Computed values

Sr3LaP3 [No. 161] by DD-RSH-CAM with spin-orbit coupling => calculated energy gap 1.57 eV
V5Ge3 [I4/mcm] by DFT-PBEsol => volume 13.4 Å3/atom [experiment: V5Ge3 (P63/mcm): volume = 14.23 Å³/atom (diffraction)]
InGaAlBiSb2 [No. 156] by DFT-r2SCAN => volume 32.2 Å3/atom
Fe3Sn2S2 [R-3m], (0001) surface by DFT-r2SCAN => E_vac − E_F 4.53 eV